DFT results

1. zvyagintsevite (Pd3Pb): OFR2 average volume per atom 16.6 Å^3/atom; vs lab value: volume = 16.16 Å³/atom (diffraction)